Simulation summary

GGA-PBEsol run on Cs2La2SSe3 [P3m1, #156], (0001) in-plane biaxial strain of +1.5%, no out-of-plane cell relaxation finished: static εr = 13.3
GGA-PBEsol run on anatase TiO2 [I41/amd], -0.75% uniaxial strain along [100] finished: static εr = 47.8 [experimental value: unstrained TiO2 (anatase, I41/amd): static permittivity = 31]
GGA-PBEsol run on KPtO6I [P312, #149], (11-20) in-plane biaxial strain of +1.5%, no out-of-plane cell relaxation finished: static εr = 7.7
r²SCAN run on Hf3TiO8 [Immm, #71], lattice fixed to that of Hf3SiO8 (remark: doubtful: two programs disagree under PBEsol) finished: static εr = 34.5
GGA-PBEsol run on MgZnPt2O6 [R3, #146] (remark: doubtful) finished: static εr = 13.5
GGA-PBEsol run on KBe4As3 [P4/mmm] (remark: doubtful) finished: static εr = 15.8
r2SCAN+D4 run on Al3BN4 [P-43m, #215], -0.5% biaxial strain parallel to (110) finished: static εr = 9.5
r2SCAN+D4 run on rock-salt CaO [Fm-3m] finished: static εr = 13.8 [experimental value: static permittivity = 12 (NaCl type)]
r2SCAN+D3(BJ)-ATM run on AlP [P4_2/mnm, #136], -1.5% biaxial strain parallel to (100) finished: static εr = 9.3 [experimental value: unstrained AlP (F-43m): static permittivity = 9.8 (compilation)]
r²SCAN run on Be3Zn2Se5 [R3m] finished: static εr = 8.4
GGA-PBEsol run on Ba2SrO3 [Immm, #71], under uniaxial strain of -1.5% in the [010] direction finished: static εr = 68.0
r2SCAN+D3(BJ)-ATM run on Sr2PtO4 [Cmmm, #65] finished: static εr = 10.2